Computed values

| Compound | Space group | Case | Theory | Remark | Heat of formation [eV/atom] | measured |
|---|---|---|---|---|---|---|
| AsGa4NP2 | Pm | - | DFT (PBEsol) | - | -0.28 | - |
| ErAuCu4 | F-43m | - | PET-OMat-S (machine-learned potential) | - | -0.34 | - |
| C2N2NbZr3 | R-3m | - | PET-MAD-S 1.6 (machine-learned potential) | - | -1.46 | - |
| Cd2LaRh | Cmcm | - | DFT (PBEsol) | - | -0.50 | - |
| BiLiSr | P-6m2 | - | RPA@r2SCAN | - | -0.89 | - |
| C8H4Sb2 | P21/c | - | DFT (LDA) | doubtful: it includes the strain energy of another functional's geometry | 0.54 | - |
| IrCo6Pt | P-6m2 | - | RPA@PBEsol | doubtful: it includes the strain energy of another functional's geometry | -0.05 | - |
| cotunnite-type tin dichloride | - | initial structure: Pnma | vdW-DF-cx | - | -1.44 | formation enthalpy = -325.1 kJ/mol (298 K, tabulated standard enthalpy of formation) |
| Ga5N4As | R3m | - | PET-MAD-S 1.6 (machine-learned potential) | - | -0.42 | - |
| Sc3Sn2N4 | R-3m | - | DFT (r2SCAN) | - | -0.95 | - |
| Mg2TaO3 | C2/m | - | vdW-DF-C09 | doubtful: it includes the strain energy of another functional's geometry | -2.27 | - |
| CoIr2Mo | Ama2 | - | TM | doubtful: it includes the strain energy of another functional's geometry | -0.22 | - |
| Cl6KNiY | P312 | - | DFT (PBEsol) | - | -1.70 | - |
| CaNPb2Sb | P4/mmm | - | DFT (r2SCAN) | - | -0.20 | - |
| Ge2MoSi4Ta2 | C222 | - | DFT (r2SCAN) | - | -0.32 | - |
| CaSiBr6 | R-3 | - | hybrid DFT (HSE06) | - | -1.20 | - |
| HfI6Ru | P-31m | - | r2SCAN+rVV10 | - | -0.99 | - |
| Fe2Sn | P-3m1 | - | PET-OMat-S (machine-learned potential) | - | 0.20 | - |
| IrV7 | Im-3m | - | DFT (r2SCAN) | - | -0.30 | - |
| Ti2PtSe6 | C2/m | - | r2SCAN+D3(BJ) | - | -0.97 | - |
| Co3Fe8MnPt4 | P4mm | - | DFT (PBEsol) | - | -0.06 | - |
| Cd2InO6Ta | R3 | - | DFT (r2SCAN) | - | -2.08 | - |
| AlNi5 | Pmmn | - | rev-vdW-DF2 | doubtful: it includes the strain energy of another functional's geometry | -0.28 | - |
| cubic ScPb2TaO6 | Fm-3m | - | hybrid DFT (HSE06) | - | -2.40 | - |